DFT results

According to DFT (PBEsol), ZnSnO3 in R32 (-1% biaxial strain in the (0001) plane) has an a of 5.225 Å, a length of lattice vector c of 14.35 Å, a volumetric mass density of 6.814 g/cm³, an average distance from each atom to its closest neighbor of 2.024 Å, a shortest bond length from Sn to its first coordination sphere of 2.035 Å and a distance from tin to the furthest atom in its first coordination sphere of 2.137 Å.
Experiment gives CoPt (P4/mmm) an ordered moment of 1.7 μB (for Co, on a powder). According to DFT (PBE), L10 CoPt (magnetic moments reversed on every other (100) plane) has a density of states within about 0.4 eV of the Fermi energy of 1.556 states/eV per atom, a max. atomic spin moment ms of 1.766 μB, a polarization-averaged intraband plasma energy of 4.627 eV, a ⟨ρλ⟩ (orientational average) of 6.807 10⁻¹⁶ Ω m² and an E − E(FM start) of 108.1 meV per Co atom.
At the r2SCAN+D3(BJ) level, HfSSe3Sn in P3m1 (-2% isotropic strain within the (0001) plane) shows a hole effective mass (harmonic mean over directions) of 0.279 m₀, a strain energy of 9.919 meV per atom and a direction-averaged in-plane stress σip (positive for tension) of -3.248 GPa.
According to DFT (PBEsol), Mo3S7TaTe in Cm (remark: doubtful: it includes the strain energy of another functional's geometry) has a formation energy per atom of -0.93 eV/atom.
Experiment gives unstrained Cs3Sb (DO3, Fm-3m) a band gap of 1.6 eV. According to PBEsol+D3(BJ), cubic Cs3Sb (+2.4% isotropic strain within the (110) plane) has a calculated bandgap of 0.90 eV.
At the GW (G₀W₀@PBE) level, As2STe2 in R3m shows a calculated bandgap of 0.37 eV.
At the WC level, Ga3V in Pm-3n (under 20 GPa) (remark: not the ground state) shows a magnetic moment of 0.10 μ_B/atom.
Experimentally, Pd (Fm-3m) has a bulk modulus of 187 GPa (fcc, 298 K, annealed). At the DFT (PBEsol) level, Pd in Fm-3m shows a bulk modulus K of 205 GPa.